First-principles data

Calculations on MgB₂S₄ (space group #82) with DFT-HSE06 yield a calculated smallest direct gap of 3.81 eV. Calculations on SrAlSiH (space group #156) with DFT-r2SCAN yield a calculated smallest direct gap of 1.50 eV. Calculations on La₂Si₆O₁₅ (space group #176) with DFT-HSE06 yield a calculated smallest direct gap of 7.02 eV. With DFT-HSE06, we obtain for Cs3Na2TaO5 (space group Cc) a calculated smallest direct gap of 3.81 eV and a calculated band-gap energy (incl. SOC) of 3.81 eV. With DFT-r2SCAN, we obtain for Tl₂Si₄O₉ (space group #176) a calculated smallest direct gap of 3.76 eV. Calculations on LuNbN₂ (space group #194) with DFT-HSE06 yield a calculated smallest direct gap of 0.74 eV. With DFT-HSE06, we obtain for BaIn₂Te₄ (space group #82) a calculated smallest direct gap of 2.05 eV. With DFT-HSE06, we obtain for alpha-TeO2 (space group P41212) a calculated smallest direct gap of 4.22 eV. In the lab, TeO2 (P41212) shows a smallest direct gap of 3.79 eV (alpha-TeO2 (paratellurite), powder, diffuse reflectance spectroscopy).